formula & symmetry & experiment & method & remark & result \\
\hline
Cu₂Mg₅Rb₄S₈ & P-42m, tetragonal & - & DFT-r2SCAN & - & volume 24 Å³/atom \\
HSeY & P-6m2, hexagonal & - & derived from diffusion Monte Carlo on cohesion (with LDA's fixed nodes, against r2SCAN+rVV10) & - & downward DMC correction to the cohesive energy 0.03 eV/atom \\
CoU2O6 & Immm & - & r2SCAN+U & - & max. atomic moment 2.68 Bohr magnetons; Js 0.00 T; energy of the lowest non-ferromagnetic order relative to the ferromagnetic state -6 meV per magnetic atom \\
ClNZr₂ & P-3m1, trigonal & - & r2SCAN+rVV10 & - & formation energy -1.8 eV/atom \\
Cs₂O₅Sb₂ & P4/nmm, tetragonal & - & DFT-r2SCAN & - & magnetic moment per atom 0.0 μB per atom \\
RbNaNiAs2 & Cmcm & - & DFT-r2SCAN & - & formation energy -0.5 eV/atom \\
ordered TlTiBr₀.₅Cl₂.₅ & C2, monoclinic & - & r2SCAN+U+rVV10 & - & formation energy -1.5 eV/atom \\
Fe₃Ni₃O₈ & Cm, monoclinic & - & r2SCAN+U & - & max. atomic moment 3.99 Bohr magnetons; Js 1.58 T \\
Pd₂Sn₂Sr & I4/mmm, tetragonal & - & DFT-r2SCAN & - & D_calc 7.48 g/cm3; cohesive energy of the solid 4.02 eV/atom; density of states at the Fermi level 0.521 per eV per atom \\
BPRu₂ & Pmn2₁, orthorhombic & - & DFT-r2SCAN & - & formation energy -0.3 eV/atom \\
F₄H₂Mg & C2/m, monoclinic & - & r2SCAN+rVV10 & - & magnetic moment per atom 0.0 μB per atom \\
MnCo2Ga5 & P42/m & - & DFT-r2SCAN & - & volume 15 Å³/atom \\
BiNi₃ & P6₃/mmc, hexagonal & - & DFT-r2SCAN & - & calculated VBM–CBM gap 0.0 eV \\
AgF₆Li₂Tl & R-3, rhombohedral & - & DFT-r2SCAN & - & max. atomic moment 0.90 Bohr magnetons; Js 0.00 T; energy of the lowest non-ferromagnetic order relative to the ferromagnetic state -13 meV per magnetic atom \\
PbOsCl6 & R-3 & - & r2SCAN+rVV10 & - & D_calc 5.02 g/cm3; decomposition energy (negative if stable) 50 meV/atom; cohesive energy of the solid 3.37 eV/atom \\
TiAu2 & I4/mmm & volume = 16.74 Å³/atom (diffraction) & DFT-r2SCAN & - & volume 17 Å³/atom \\
Cs₃F₅Pb & Pm, monoclinic & - & DFT-HSE06 & - & calculated VBM–CBM gap 5.3 eV \\
NiO₅Ti₂ & Cmc2₁, orthorhombic & - & r2SCAN+U & - & max. atomic moment 1.67 Bohr magnetons; Js 0.00 T; energy of the lowest non-ferromagnetic order relative to the ferromagnetic state -1 meV per magnetic atom \\
BeF₄Mn & Cmcm, orthorhombic & - & r2SCAN+U & - & max. atomic moment 4.21 Bohr magnetons; Js 0.00 T; energy of the lowest non-ferromagnetic order relative to the ferromagnetic state -1 meV per magnetic atom \\
BeCaF₆Li₂ & F222, orthorhombic & - & r2SCAN0 & - & formation energy -3.6 eV/atom \\
MnV2O6 & I4/mmm & - & r2SCAN+U & - & D_calc 1.64 g/cm3; decomposition energy (negative if stable) 65 meV/atom \\
As₂InK₂Li & Ibam, orthorhombic & As2InK2Li (Cmce): volume = 26.55 Å³/atom (diffraction) & HSEsol & - & volume 26 Å³/atom \\
FeTi2S5 & Cmcm & - & DFT-PBEsol & - & volume 19 Å³/atom \\
VF₃ (vanadium trifluoride) & R-3c, rhombohedral & density = 3.392 g/cm³ (292 K) & r2SCAN+U+rVV10 & - & D_calc 3.75 g/cm3; decomposition energy (negative if stable) -133 meV/atom \\
CdCsLaTe₃ & Cmcm, orthorhombic & - & r2SCAN+rVV10 & - & incompressibility 20 GPa \\
CuK₂LiTe₂ & Ibam, orthorhombic & - & DFT-PBE & - & formation energy -0.8 eV/atom \\
Ga₃Zr₅ & P6₃/mcm, hexagonal & - & DFT-PBE & - & formation energy -0.5 eV/atom \\
K₃O₁₂U₄ & R-3m, rhombohedral & - & r2SCAN+U & the magnetic order is undecided & magnetic moment per atom 0.2 μB per atom \\
MoO₃ (molybdic oxide) & Pm, monoclinic & MoO3 (Pnma): density = 4.69 g/cm³ (298 K); MoO3 (orthorhombic, Pnma): cohesive energy = 2136 kJ/mol (atomization energy at 0 K) & r2SCAN+rVV10 & - & D_calc 4.66 g/cm3; decomposition energy (negative if stable) 39 meV/atom; cohesive energy of the solid 5.69 eV/atom \\
HfMn₆Sn₆ & P6/mmm, hexagonal & - & DFT-r2SCAN & - & magnetic moment per atom 0.0 μB per atom \\
Fe3Pb & Pm-3m & - & DFT-r2SCAN & - & formation energy 0.4 eV/atom \\
Cd2AsCl2 & P21/c & - & DFT-r2SCAN & - & incompressibility 35 GPa \\